* rock-salt CsF (Fm-3m): CHGNet 0.3.0 (machine-learned potential) volume 29.0 Å³/atom [expt.: volume = 27.11 Å³/atom (diffraction)]
* Al3As4In3P2 (P3m1, No. 156), under biaxial strain of -1.5% in the (0001) plane: r²SCAN volume 24.1 Å³/atom
* Mg2O3S2Zn3 (P1, No. 1): HSE volume 14.9 Å³/atom
* Nb2SnW3 (Cmmm, No. 65): r²SCAN volume 17.2 Å³/atom